{"compound": "HfGaN₂F", "space_group": "P6̄m2", "method": "DFT (PBEsol)", "unit-cell edge length a [Å]": 3.385, "unit-cell parameter c [Å]": 6.060, "density ρ [g/cm3]": 8.154, "average nearest-neighbor distance ⟨dNN⟩ [Å]": 1.966}
{"compound": "hexagonal MoP", "method": "DFT (PBE)", "unit-cell edge length a [Å]": 3.242, "unit-cell parameter c [Å]": 3.193, "density ρ [g/cm3]": 7.250, "average nearest-neighbor distance ⟨dNN⟩ [Å]": 2.460, "lab value": "a = 3.223, c = 3.191 Å (diffraction), density = 7.34 g/cm³ (hexagonal, 298 K)"}
{"compound": "BaAg₂S₂ (barium silver sulfide)", "space_group": "P3̄m1", "method": "DFT (PBEsol)", "unit-cell edge length a [Å]": 4.311, "unit-cell parameter c [Å]": 7.140, "density ρ [g/cm3]": 6.029, "average nearest-neighbor distance ⟨dNN⟩ [Å]": 2.713, "lab value": "a = 4.386, c = 7.194 Å (diffraction)"}
{"compound": "W₃Mo₅ intermetallic", "space_group": "C2", "system": "+1.2% biaxial strain in the (001) plane", "method": "r2SCAN meta-GGA", "unit-cell edge length a [Å]": 5.537, "lattice parameter b [Å]": 18.08, "unit-cell parameter c [Å]": 2.719, "density ρ [g/cm3]": 13.37, "average nearest-neighbor distance ⟨dNN⟩ [Å]": 2.719, "shortest W nearest-neighbour distance [Å]": 2.719}